At the optB88-vdW level, gallium(III) antimonide in P4_2/mnm (remark: without LO-TO splitting) shows a highest Γ-point phonon frequency of 231 cm^-1. In experiments on GaSb (zinc blende, F-43m), the highest zone-centre phonon is 225.6 cm⁻¹ (Raman scattering).